DFT results

TM predicts that Br replacing O in Zn$_{2}$SiO$_{4}$ [I-42d] (1 of 16 replaced) (remark: doubtful: it includes the strain energy of another functional's geometry) has an energy of substitution of 4.77 eV.
r2SCAN meta-GGA predicts that a neutral Pd vacancy (site 1 of 3) in Ca$_{2}$Pd$_{4}$ZnSb$_{3}$ [P-4m2] (30-site supercell) has a mean radial shift ⟨Δr⟩ of the defect's first neighbours (negative if inward) of -0.112 angstrom and a maximum atomic displacement in the host lattice of 0.122 angstrom.
HSE06 hybrid DFT predicts that Sn replacing Pd in pyrite-type PdN$_{2}$ (1 of 16 replaced) has a calculated energy separation between the highest filled and lowest empty states of 0.000 eV.
HSE06+D3(BJ) gives a neutral native S interstitial in NbSnS$_{2}$Se$_{2}$ [P-3m1] (24-site supercell) a density of states within about 0.4 eV of the Fermi energy of 0.159 states/eV per atom.
r²SCAN+rVV10+SOC predicts that a neutral Pt antisite on the Si site in PtGaSi [P4/nmm] (24-site supercell) has a density of states within about 0.4 eV of the Fermi energy of 0.350 states/eV per atom.
rVV10 gives a neutral Ca vacancy (site 1 of 2) in Ca3Sb2S4Te2 [C2/m] (33-atom cell, from the pure elements) a formation enthalpy of 6.42 eV.
DFT (PBEsol) gives a (11-20) slab of Sc$_{4}$PtNi$_{3}$ [R-3m] (8.9 Å slab) (remark: doubtful) a density of states within about 0.2 eV of the Fermi energy of 0.576 states/eV per atom.
TASK gives perovskite LuMnO$_{3}$ a calculated energy separation between the highest filled and lowest empty states of 0.017 eV.
DFT-LDA gives the (110) surface of HgZnSe2 [I-42d] (10.4 Å film) (remark: doubtful: it includes the strain energy of another functional's geometry) an E$_{surf}$ of 0.39 J/m2.
DFT (PBEsol) gives a (100) slab of ZrNiSi [Imm2] (5.9 Å slab) a density of states within about 0.2 eV of the Fermi energy of 0.799 states/eV per atom.
vdW-DF3-opt2 predicts that Re substituting for Ge in A15 Mo3Ge [Pm-3n] (1 in 8) has a density of states within about 0.4 eV of the Fermi energy of 0.621 states/eV per atom.
PET-MAD-S 1.6 (machine-learned potential) predicts that a neutral Pd antisite on the Zr site in ZrPdSb [Pnma] (24-atom host supercell, chemical potentials taken from the elemental phases) has a formation enthalpy of 1.45 eV.
r2SCAN meta-GGA predicts that a neutral Au vacancy in Mg4Sc5Au [P4/mmm] (40-atom cell) has a density of states within about 0.4 eV of the Fermi energy of 0.945 states/eV per atom.
HSE06 hybrid DFT gives a (100) slab of Cs$_{2}$ZnSnTe$_{4}$ [I-42m] (9.0 Å slab) a calculated VBM–CBM gap of 2.21 eV.
WC predicts that a thin film exposing the (10-10) face of Zr$_{6}$Ga$_{2}$Al (thickness: approx. 13 Å, indexing: ordered cell, substitution: Si for outermost Ga) has a work function of 3.08 eV.
GAM gives a (101) slab of Ag$_{2}$HgI$_{4}$ [I-42m] (17.0 Å slab) an ionization potential (IP) of 5.91 eV.
HSE06 hybrid DFT predicts that Zn replacing Co in thortveitite-type Co$_{2}$P$_{2}$O$_{7}$ (1 of 6 replaced) (remark: doubtful: it includes the strain energy of another functional's geometry) has an energy of substitution of 0.05 eV.
HSE06 hybrid DFT predicts that a (100) slab of Mg$_{6}$AuZn [I4/mmm] (11.4 Å slab) has a work function of 3.92 eV.
DFT-LDA gives the (11-20) surface of SnGe3Se3Te [R3m] (6.1 Å film) (remark: doubtful: it includes the strain energy of another functional's geometry) an E$_{surf}$ of 0.50 J/m2.
r2SCAN meta-GGA gives Cu(Ir) in Ti6IrBi [#200] (1 in 4) an energy of substitution of 2.07 eV.
DFT-LDA predicts that Se replacing As (site 1 of 2) in Al$_{3}$PAsSb [P3m1] (1 of 8 replaced) (remark: doubtful: it includes the strain energy of another functional's geometry) has an energy of substitution of 0.15 eV.
r2SCAN meta-GGA gives Zr6Bi2SbO6 [Fmmm] a mean atomic volume of 16.1 Å³ per atom.
DFT-LDA gives TaIr [I41/amd] a density of states within about 0.2 eV of the Fermi energy of 0.592 states/eV per atom and an avg. Fermi velocity v$_{F}$ of 4.843 10⁵ m/s.
optPBE-vdW predicts that a (11-20) slab of RhNi$_{2}$Te$_{6}$ [P-31m] (10.1 Å slab) has a work function of 4.94 eV.
HSEsol predicts that a (11-20) slab of BaRh$_{2}$Zn [R-3m] (8.8 Å slab) has a work function of 3.28 eV.
rev-vdW-DF2 predicts that Bi substituting for Ge (site 1 of 3) in BaGe2 [Pnma] (1 in 32) (remark: doubtful: it includes the strain energy of another functional's geometry) has an energy of substitution of 0.47 eV.
r2SCAN meta-GGA predicts that SrMn$_{2}$Ge$_{2}$ [Fmmm] has a length of lattice vector a of 6.131 angstrom, a unit-cell edge length b of 6.134 angstrom, a cell parameter along the c axis of 11.13 angstrom, a crystal density of 5.441 g/cc, a ⟨d$_{NN}$⟩ of 2.733 angstrom and a mean separation ⟨d⟩ between germanium and its 4 closest neighbors of 2.575 angstrom.
DFT (PBEsol) gives FeCu3Sb4Te4 [Pm] (remark: not the ground state) a B$_{0}$ of 52 GPa.
MS2 predicts that Br substituting for S (next to 1 Pt and 2 Sn) in Sn2PtS6 [C2/m] (1 in 18) (remark: doubtful: it includes the strain energy of another functional's geometry) has an energy of substitution of 0.74 eV.
r2SCAN meta-GGA predicts that TaNb$_{2}$MoCo$_{8}$ [P3m1] has a density of states within about 0.4 eV of the Fermi energy of 1.212 states/eV per atom, an electron spin polarization in an energy window around E$_{F}$ of -20.97 % and a maximum atom-resolved spin moment of 1.626 Bohr magnetons.
DFT (PBEsol) gives a (110) slab of Co$_{2}$AlSi [P4/mmm] (7.6 Å slab) a ⟨d$_{NN}$⟩ of 2.345 angstrom, a distance between the top and bottom atomic planes of the slab of 6.054 angstrom and a separation of the closest pair of atoms of 2.253 angstrom.
optB88-vdW gives P substituting for Ge in post-perovskite MgGeO3 [Cmcm] (1 in 6) a calculated largest energy gap near the Fermi level of 2.432 eV and a calculated energy separation between the highest filled and lowest empty states of 0.000 eV. Experimentally, undoped MgGeO3 (Pbca) has an optical gap of 5.68 eV (polycrystal, 295 K, diffuse reflectance).